DFT results

tetragonal TiCo<sub>2</sub>Al [#123], +3% isotropic strain within the (110) plane
functional: MACE-MPA-0 (machine-learned potential)
atomic volume: 12.7 Å³/atom

cubic Li<sub>2</sub>La [#227]
functional: SevenNet-l3i5 (machine-learned potential)
atomic volume: 26.2 Å³/atom

monoclinic VNbO<sub>5</sub> [#6]
functional: PET-OMat-S+D3(BJ) (machine-learned potential)
atomic volume: 12.6 Å³/atom

tetragonal MgScSe<sub>2</sub>I [#119], external pressure of 6 GPa
functional: PET-OMAD-S+D3(BJ) (machine-learned potential)
atomic volume: 24.8 Å³/atom

cubic HgSO<sub>4</sub> [#216]
functional: LDA
atomic volume: 24.4 Å³/atom
measured: HgSO4 (Pmn21): volume = 12.65 Å³/atom (diffraction)

wurtzite SiGe [P63mc]
functional: PBEsol
atomic volume: 21.4 Å³/atom

cubic CuSe [#216]
functional: PET-MAD-S 1.6 (machine-learned potential)
atomic volume: 20.0 Å³/atom
measured: CuSe (P63/mmc): volume = 19.31 Å³/atom (diffraction)

Au3Sn [Pm-3m]
functional: LDA
atomic volume: 18.2 Å³/atom

trigonal Ga<sub>4</sub>Al<sub>2</sub>PAs<sub>5</sub> [#156]
functional: GFN1-xTB (tight binding)
atomic volume: 22.9 Å³/atom

orthorhombic ZnTe [#63]
functional: LDA
atomic volume: 22.5 Å³/atom
measured: ZnTe (F-43m): volume = 28.08 Å³/atom (diffraction)

trigonal MgZn<sub>5</sub>Se<sub>3</sub>Te<sub>3</sub> [#156]
functional: PBE+D3(BJ)
atomic volume: 26.3 Å³/atom

tetragonal RbAgO [#139], starting from the I4/mmm structure
functional: PBE
atomic volume: 25.9 Å³/atom
measured: volume = 23.74 Å³/atom (diffraction)

YScN2 [Fd-3m]
functional: PET-OMat-S (machine-learned potential)
atomic volume: 13.1 Å³/atom

α-cristobalite SiO<sub>2</sub> [#92], +3.6% isotropic strain within the (001) plane
functional: PBEsol
atomic volume: 16.3 Å³/atom
measured: unstrained SiO2 (P41212): volume = 14.35 Å³/atom (diffraction)

Hf2ZrTiO8 [Pm], +3% biaxial strain in the (010) plane
functional: SevenNet-0+D3(BJ) (machine-learned potential)
atomic volume: 11.7 Å³/atom

rhombohedral Li<sub>4</sub>MnCo<sub>3</sub>O<sub>8</sub> [#166]
functional: PBE
atomic volume: 8.3 Å³/atom

hexagonal MgCo<sub>6</sub>Ge<sub>6</sub> [#191], uniaxial strain ∥ [11-20]: +1.2%
functional: PET-OMAD-S (machine-learned potential)
atomic volume: 12.7 Å³/atom
measured: unstrained MgCo6Ge6 (P6/mmm): volume = 13.27 Å³/atom (diffraction)

AgCuSn [I4/mmm], -1.2% uniaxial strain along [110]
functional: PET-OMAD-S (machine-learned potential)
atomic volume: 17.6 Å³/atom

cubic LiRhSc<sub>2</sub> [#225]
functional: r2SCAN
atomic volume: 17.5 Å³/atom

TiS [P63/mmc]
functional: PET-OMat-S (machine-learned potential)
atomic volume: 14.8 Å³/atom
measured: volume = 15.18 Å³/atom (diffraction)

tetragonal Ba<sub>2</sub>SbTaO<sub>6</sub> [#123], external pressure of 8 GPa
functional: PBE
atomic volume: 14.6 Å³/atom

Ta<sub>3</sub>AlC<sub>2</sub> MAX phase, uniaxial strain ∥ [0001]: -1.5%
functional: PBEsol
atomic volume: 13.0 Å³/atom
measured: unstrained Ta3AlC2 (P63/mmc): volume = 13.18 Å³/atom (293 K, diffraction)

AgTaP2 [R-3m]
functional: PBE
atomic volume: 17.6 Å³/atom

Ga5AlN6 [P3m1], -1% uniaxial strain along [11-20]
functional: GFN1-xTB (tight binding)
atomic volume: 12.8 Å³/atom